crystal	symmetry	functional	volume [Å3/atom]	expt.
BiK	P4/mmm, #123	vdW-DF-cx	34.5	-
F3Sb	Cmcm, #63	HSE06+D3	15.0	F3Sb (Ama2): volume 16.76 Å³/atom (diffraction)
As2TaW	P-6m2, #187	DFT-r2SCAN	16.8	-
Br5InK4	I4/m, #87	vdW-DF-cx	35.7	-
Zn5Al	P63/mmc	DFT-PBEsol	14.5	-
α-B2Mo	P6/mmm, #191	DFT-r2SCAN	8.8	volume 8.36 Å³/atom (diffraction)
NaO4Pd3	Pm-3n, #223	DFT-r2SCAN	11.4	-
OSZr	R-3m, #166	DFT-r2SCAN	17.4	OSZr (P213): volume 15.40 Å³/atom (diffraction)
Mg2O6SrTe	C2/m, #12	DFT-r2SCAN	14.1	-
ThGaGe	P-6m2	DFT-PBEsol	21.6	-
Cu3KTe2	C2/m, #12	DFT-r2SCAN	23.6	volume 23.66 Å³/atom (diffraction)
B2 RhSc	Pm-3m, #221	DFT-r2SCAN	16.5	volume 16.45 Å³/atom (diffraction)
zincblende MnTe	-	r2SCAN+rVV10	30.9	MnTe (P63/mmc): volume 25.25 Å³/atom (diffraction)
I2OZr	Immm, #71	r2SCAN+rVV10	29.6	-
NaNbO3	R3m, #160	DFT-r2SCAN	12.4	NaNbO3 (Pbcm): volume 11.88 Å³/atom (diffraction)
V-phase AlSc2Si2	-	DFT-r2SCAN	17.3	-